| Formula | Symmetry | System | experiment | Theory | Remark | Result |
|---|---|---|---|---|---|---|
| rock-salt LaTe | - | (110) in-plane biaxial strain of +1.5%, no out-of-plane cell relaxation | unstrained LaTe (NaCl type, Fm-3m): band gap 0 eV (a metal, no gap) | DFT-PBEsol | - | computed electronic band gap 0.00 eV |
| SnTi2N2O | I4mm | - | - | DFT-PBEsol | doubtful: the cell is unstable against strain in DFT | stiffness matrix element C11 394.9 GPa; stiffness matrix element C12 96.40 GPa; stiffness matrix element C13 9.22 GPa; stiffness matrix element C33 50.27 GPa; stiffness matrix element C44 -40.68 GPa |
| Ho$_{3}$Fe$_{6}$Sn$_{5}$ | Immm | - | - | DFT-PBE | - | cell volume per atom 19.2 Å3/atom |
| InAlP$_{2}$ | P-4m2 | ε_[110] = -0.5%, uniaxial | Al0.5In0.5P (alloy, F-43m): smallest direct gap 2.61 eV (film, 6e+17 carriers per cm³, p-type cladding layer in laser structure, photoreflectance) | GW (G₀W₀@PBE) | - | computed electronic band gap 2.22 eV |
| InGa$_{3}$N$_{4}$ | Pc | - | - | PET-OMat-S (machine-learned potential) | - | cell volume per atom 12.7 Å3/atom |
| SnTiO3 | Amm2 | - | SnTiO3 (R-3): band gap 1.82 eV (powder, diffuse reflectance) | DFT-PBEsol | - | computed electronic band gap 1.16 eV |
| LaTa3O9 | C2/m | +1.6% uniaxial strain along [001] | - | DFT-PBEsol | - | first-shell La bond distance (max.) 2.812 angstrom; mean transverse normal strain -0.592 % |
| CoFe | Cmmm | ε_[100] = +1.5%, uniaxial | unstrained CoFe (Pm-3m): volume 11.66 Å³/atom (diffraction) | PET-OMat-S (machine-learned potential) | - | cell volume per atom 11.4 Å3/atom |
| Y$_{3}$ScP$_{4}$ | Pm-3m | - | - | PET-MAD-S 1.6 (machine-learned potential) | - | cell volume per atom 22.0 Å3/atom |
| Na2HCl | R-3m | - | - | HSE06@PBE | - | computed smallest valence-to-conduction band gap at the same k-point 5.182 eV |
| LiBiNb$_{2}$O$_{6}$ | P4/mmm | - | - | DFT-r2SCAN | - | cell volume per atom 12.8 Å3/atom |
| Ag$_{3}$Cu$_{2}$NiSb$_{2}$ | Amm2 | - | - | DFT-PBEsol | - | formation energy per atom 0.08 eV per atom |
| MgZnO$_{2}$ | R3m | (0001) in-plane biaxial strain of +1.5%, no out-of-plane cell relaxation | - | MACE-MPA-0 (machine-learned potential) | without LO-TO splitting | top zone-centre optical mode 495 cm-1 |
| Ba$_{2}$ScTaO$_{6}$ | P4/mmm | - | - | DFT (LDA) | doubtful | CBM effective mass 0.42 mₑ |
| Ba3Ti2SnO9 | Cmmm | +1% biaxial strain in the (001) plane | - | DFT-PBE | - | first-shell O bond distance (max.) 2.130 angstrom; lattice strain perpendicular to the (001) planes -0.693 % |
| fcc Cu | - | - | C44 75 GPa (from elastic measurements), Poisson's ratio 0.34 (fcc, 298 K), longitudinal speed of sound 4560 m/s, or 4.56 km/s, transverse speed of sound 2.26 km/s (polycrystal, 293 K), Debye temperature 343 K (low-temperature value) | DFT-PBE | - | stiffness matrix element C44 74.72 GPa; Hill-averaged Poisson ratio 0.341; longitudinal acoustic velocity (polycrystalline average) 4.797 km/s; speed of sound (shear waves, polycrystal) 2.358 km/s; Debye characteristic temperature from elastic data 342.7 K |
| Sc$_{3}$InN$_{4}$ | Cmmm | ε_[001] = -1%, uniaxial | - | HSEsol | - | computed electronic band gap 1.79 eV |
| Lu3AlO6 | Pm | - | - | LAK | doubtful | hole conductivity effective mass (directional harmonic mean) 1.419 mₑ |
| hexagonal K$_{2}$MnF$_{6}$ | - | - | - | PBE+U | - | formation energy per atom -2.91 eV per atom |
| TiO$_{2}$ | P-3m1 | - | TiO2 (P42/mnm): volume 10.38 Å³/atom (diffraction) | PBE+D3(BJ) | - | cell volume per atom 11.6 Å3/atom |
| BiSbO$_{4}$ | Cmmm | uniaxial strain ∥ [001]: +2.4%, transverse dimensions constant | - | HSE06@PBE | - | computed electronic band gap 1.65 eV |
| W3ReS8 | Pmm2 | - | - | PBE+D3(BJ) | - | lattice parameter a 3.144 angstrom; length of lattice vector b 12.11 angstrom; lattice parameter c 5.458 angstrom; mass per unit volume 7.944 g/cc; average nearest-neighbour interatomic distance 2.398 angstrom; d$_{min}$(S–first shell) 2.373 angstrom |
| In$_{8}$Se$_{7}$S | Cm | - | - | MACE-MPA-0+D3(BJ) (machine-learned potential) | - | bulk modulus K 27 GPa |
| GaInPSb | R3m | +1.6% uniaxial strain along [0001] | - | DFT-PBEsol | - | elastic strain energy 2.110 meV per atom; uniaxial stress σ (positive in tension) 1.631 GPa |